Calculated properties

NiPt2Ti3Si3 [Imm2, no. 44] was studied in PET-OMat-S (machine-learned potential), where its formation enthalpy equals -0.9 eV atom⁻¹.
Within PET-MAD-S 1.6 (machine-learned potential), Ga5AlIn2P6Sb2 [Pm, no. 6] is found to have a formation enthalpy of -0.4 eV atom⁻¹.
Ga2Ni12MoTa [I4/mmm, no. 139] was studied in MACE-MPA-0 (machine-learned potential), where its formation enthalpy equals -0.3 eV atom⁻¹.
Within PBEsol, Ga6InP7 [R3, no. 146] is found to have a formation enthalpy of -0.4 eV atom⁻¹.
Within SCAN, ZnPd4La [Cmmm, no. 65] (remark: doubtful: it includes the strain energy of another functional's geometry) is found to have a formation enthalpy of -0.8 eV atom⁻¹.
Within r2SCAN, Pd3Ti [Pmmn, no. 59] is found to have a formation enthalpy of -0.6 eV atom⁻¹. Experiment gives Pd3Ti (P63/mmc) a formation enthalpy of -260 kJ/mol (powder, direct synthesis calorimetry).
Within WC, Na2AgF3 [P-3m1] is found to have a formation enthalpy of -2.2 eV atom⁻¹.
Hf6MnAsP [P-6] (spins ferromagnetic) was studied in optPBE-vdW (remark: doubtful: it includes the strain energy of another functional's geometry), where its formation enthalpy equals -0.6 eV atom⁻¹.
Within r2SCAN, La2FeZnO6 [R-3] is found to have a formation enthalpy of -2.7 eV atom⁻¹.
ReMnSr2O6 [Fm-3m, no. 225] was studied in r2SCAN (remark: doubtful), where its formation enthalpy equals -2.5 eV atom⁻¹.
AlAgY [P-6m2, no. 187] was studied in BLYP (remark: doubtful: it includes the strain energy of another functional's geometry), where its formation enthalpy equals -0.5 eV atom⁻¹.
PdMnZr4P2 [Pm, no. 6] was studied in r2SCAN, where its formation enthalpy equals -0.9 eV atom⁻¹.
GeSi7C2 [Imm2] was studied in rMS-RPBEl, where its formation enthalpy equals 0.2 eV atom⁻¹.
Within OFR2, Sn3Se4 [C2/m, no. 12] (remark: doubtful: it includes the strain energy of another functional's geometry) is found to have a formation enthalpy of -0.4 eV atom⁻¹.
Within PBEsol, HgPb2S3 [Immm, no. 71] is found to have a formation enthalpy of -0.4 eV atom⁻¹.
Within PBEsol, YLi2SbS4 [I-4m2, no. 119] is found to have a formation enthalpy of -1.3 eV atom⁻¹.
PbGe4Se5 [Immm, no. 71] was studied in HSE06 (remark: doubtful: it includes the strain energy of another functional's geometry), where its formation enthalpy equals -0.2 eV atom⁻¹.
Within PBEsol, Sn2PtCo2Pd [P3m1, no. 156] is found to have a formation enthalpy of -0.1 eV atom⁻¹.
Within r2SCAN, BaAgNiAl5 [Imm2] is found to have a formation enthalpy of -0.3 eV atom⁻¹.
Within PBEsol, TaSi6CGe6 [R3m, no. 160] is found to have a formation enthalpy of 0.3 eV atom⁻¹.
Pb3SiO [Pm-3m, no. 221] was studied in LDA (remark: doubtful: it includes the strain energy of another functional's geometry), where its formation enthalpy equals -0.1 eV atom⁻¹.
Within SCAN+rVV10, Cs3FeSe4 [I4/mmm] (remark: not the ground state; doubtful: it includes the strain energy of another functional's geometry) is found to have a formation enthalpy of -0.8 eV atom⁻¹.
Within SOGGA11, Ga2BiAg3Se6 [I-4, no. 82] (remark: doubtful: it includes the strain energy of another functional's geometry) is found to have a formation enthalpy of -0.2 eV atom⁻¹.
Within LDA, InIr2Sc [Fm-3m, no. 225] is found to have a formation enthalpy of -0.6 eV atom⁻¹.